First-principles data

[r2SCAN0] scheelite-type LiLuF4: average volume per atom = 11.3 Å³/atom
[revPBE+D3] Zr2SnC MAX phase [#194]: average volume per atom = 17.4 Å³/atom
[r2SCAN+D4] C14 TiCr2 [#194]: average volume per atom = 13.2 Å³/atom; vs expt.: volume 14.05 Å³/atom (diffraction)
[DFT-r2SCAN] orthorhombic LaGaO3 [Pnma]: average volume per atom = 11.9 Å³/atom; vs expt.: volume 11.74 Å³/atom (diffraction)
[r2SCAN-L] marcasite-type RuSb2: average volume per atom = 21.9 Å³/atom; vs expt.: volume 21.05 Å³/atom (diffraction)
[DFT-r2SCAN] AlCl3 [C2/m]: average volume per atom = 23.4 Å³/atom; vs expt.: volume 22.09 Å³/atom (diffraction)
[RPBE] CaMgSi2O6 diopside: average volume per atom = 11.9 Å³/atom; vs expt.: volume 10.97 Å³/atom (diffraction)
[optB86b-vdW] monoclinic SrAl2O4: average volume per atom = 13.7 Å³/atom; vs expt.: volume 13.71 Å³/atom (diffraction)
[DFT-HSE06] Fe2B2O5 [P-1]: average volume per atom = 10.1 Å³/atom
[HSEsol] Tl2TeBr6 [#128]: average volume per atom = 32.4 Å³/atom; vs expt.: volume 33.10 Å³/atom (diffraction)
[LAK] LaCuOTe [#129]: average volume per atom = 21.5 Å³/atom
[DFT-r2SCAN] jacobsite (MnFe2O4): average volume per atom = 10.8 Å³/atom; vs expt.: volume 10.96 Å³/atom (diffraction)
[SCAN] orthorhombic perovskite SrZrO3 [#62]: average volume per atom = 13.8 Å³/atom; vs expt.: volume 13.79 Å³/atom (diffraction)
[vdW-DF2] C15 ZrV2 [Fd-3m]: average volume per atom = 17.4 Å³/atom; vs expt.: volume 17.01 Å³/atom (diffraction)
[DFT-HSE06] Na2O [#225]: average volume per atom = 13.9 Å³/atom; vs expt.: volume 14.25 Å³/atom (diffraction)
[HSEsol] NaCl-type TmTe, 4f electrons treated as valence: average volume per atom = 31.6 Å³/atom; vs expt.: volume 31.82 Å³/atom (diffraction)